Simulation summary

Formula & Symmetry & Case & Functional & Remark & Result & observed \\
\hline
CdPSbSn & Cc & - & the study of doping limits (r2SCAN+rVV10, against HSE06's band edges) & - & n-type doping limit below the conduction band minimum -0.28 eV; p-type pinning energy relative to the VBM -0.08 eV & - \\
ordered Hg0.25Cd0.75Te & I-42m & Cl_i defect & r2SCAN+rVV10 & - & lattice volume expansion due to a single chlorine interstitial 18.1 Å3; Cl-induced change in net cell magnetic moment (one atom added) 0.00 μ_B & - \\
S2Sc2Se & Immm & - & HSE & - & calculated bandgap energy 2.14 eV & - \\
FeCo6 & I4/mmm & - & r²SCAN & - & mean atomic volume 11.1 Å³ per atom & - \\
Ca2P3Zn2 & C2/m & (111) face & r²SCAN & - & surface energy σ 0.69 J/m^2 & - \\
ordered TiGe1.5Si0.5 & C222_1 & dilute solid solution of vanadium & GGA-PBEsol & - & solution energy of V on the Ti site -0.89 eV; solution energy of V on the Ti site at saturation 0.43 eV; change in supercell volume on replacing one titanium atom with vanadium -4.1 Å3 & - \\
NiRb2Se4Ta & Fddd & (201) face & r²SCAN & perhaps lowered by a distortion & surface energy σ 0.17 J/m^2 & - \\
α'-distrontium silicate & Pnma & - & DD-r2SCANH with spin-orbit coupling & - & calculated bandgap energy 8.06 eV & - \\
Mo5B6 & Cmmm & (131) surface & r²SCAN & - & E_ads(O) from r2SCAN -1.03 eV; E_ads(N) from r2SCAN -1.15 eV; r2SCAN-calculated ΔΔE_ads(N − O) -0.118 eV & - \\
H6OsSr2 & Fm-3m & - & an estimate of Ce³⁺'s light (r2SCAN+U ΔSCF and a learned potential's force constants, scaled to measurement) & - & estimated Ce³⁺ 5d–4f photoluminescence (PL) energy 3.01 eV & - \\
BGa3N4 & Cm & - & HSE & - & smallest vertical energy difference, up to 5 eV, between the electron band and the next band near the conduction band edge in HSE06 1.38 eV & - \\
PdBi3 & Im-3 & (110) surface & r²SCAN & - & surface energy σ 0.52 J/m^2 & - \\
Mo54O & P-4m2 & no spin & r²SCAN & - & mean atomic volume 15.5 Å³ per atom & - \\
calcium indium oxide & Pnma & - & HSEsol & - & calculated bandgap energy 3.65 eV & band gap 3.88 eV (orthorhombic, powder, diffuse reflectance) \\
BaMgO5Tb2 & Pnma & - & r2SCAN, Reuss's bound at 300 K & - & Reuss bulk modulus KR at 300 K (r2SCAN) 130.0 GPa & - \\
TiW3 & Fm-3m & (110) face & r²SCAN & - & workfunction 4.79 eV & - \\
Hf3Ta3N & Fd-3m & - & r²SCAN & - & elongation of the Wulff shape 1; flatness of the Wulff construction 1; Wulff area fraction of the main facet family 47 %; mean surface energy of the equilibrium morphology 2.053 J/m^2; formation energy at a particle size of 5 nm -0.222 eV per atom; Wulff shape sphericity Ψ 0.96 & - \\
orthorhombic perovskite calcium hafnium oxide & - & - & r²SCAN & - & elongation of the Wulff shape 1.04; flatness of the Wulff construction 1.009; Wulff area fraction of the main facet family 41 %; mean surface energy of the equilibrium morphology 1.45 J/m^2; formation energy at a particle size of 5 nm -3.507 eV per atom; Wulff shape sphericity Ψ 0.94 & - \\
AsHf2NiP & P6_3/mmc & (10-14) face & r²SCAN & - & adsorption energy of intact NH3 (r²SCAN) -1.40 eV & - \\
As2CaZr & R-3m & (10-14) face & r²SCAN & - & workfunction 4.11 eV & - \\
trifluorosulfonium tetrafluoroborate & Pnma & - & r2SCAN+rVV10 & - & B0 15 GPa & - \\
Au & Fm-3m & no spin & r²SCAN & - & crystallographic density Dx 18.64 g/cc; E_coh 3.39 eV per atom; density of states at the Fermi level 0.267 per eV per atom & Au (Fm-3m): density 19281 kg/m³ (hard drawn), cohesive energy 368 kJ/mol (heat of sublimation) \\
HfGeTe3 & Pnma & - & r²SCAN & - & B0 15 GPa & - \\
C3Ca3CoN3 & P6_3/m & - & r²SCAN & - & crystallographic density Dx 2.82 g/cc; energy above the convex hull of competing phases -13 meV/atom; E_coh 5.54 eV per atom & - \\
Y2Si3O3N4 & P21 & - & G0W0 with the Bethe-Salpeter equation (from r2SCAN) & estimated for the indirect exciton, with the direct one at 5.21 eV & calculated optical gap E_opt from G_0W_0 plus the Bethe-Salpeter equation 4.68 eV & - \\
Bi4HfO18Si5 & Pm & - & r2SCAN, harmonic & - & r2SCAN frequency of the lowest optical mode at Γ (negative values denote imaginary frequencies) -19 cm^-1; r2SCAN frequency of the highest-lying Γ phonon before the LO-TO correction 1053 cm^-1; lowest cell-doubling phonon frequency (r2SCAN, negative if imaginary) -47 cm^-1; most negative vibrational frequency with the r2SCAN meta-GGA (0 if all frequencies are real) -47 cm^-1; highest frequency in the r²SCAN phonon dispersion 1096 cm^-1 & - \\
SnTe3Tl2 & Pnma & (001) face & r2SCAN+rVV10 & perhaps lowered by a distortion & surface energy σ 0.30 J/m^2 & - \\
Ca7Cu16S16Zn & C2 & (11-1) face & r²SCAN & - & surface energy σ 0.36 J/m^2 & - \\
BiSc6Te5 & C2/m & - & r2SCAN+rVV10 & - & elongation of the Wulff shape 1; flatness of the Wulff construction 1; mean surface energy of the equilibrium morphology 0.58 J/m^2; formation energy at a particle size of 5 nm -1.085 eV per atom; Wulff shape sphericity Ψ 0.81 & - \\
InSbSe & Pnma & - & HSEsol & - & calculated smallest valence-to-conduction band separation at the same k-point 1.36 eV; crystallographic density Dx 6.07 g/cc; energy above the convex hull of competing phases -10 meV/atom & - \\
VSb3C8N8H20F24 & P1 & - & HSE & - & calculated smallest valence-to-conduction band separation at the same k-point 4.55 eV & - \\
BiN20Nb15 & Cm & - & r²SCAN & - & crystallographic density Dx 7.46 g/cc; energy above the convex hull of competing phases 153 meV/atom; E_coh 6.43 eV per atom; density of states at the Fermi level 0.17 per eV per atom & - \\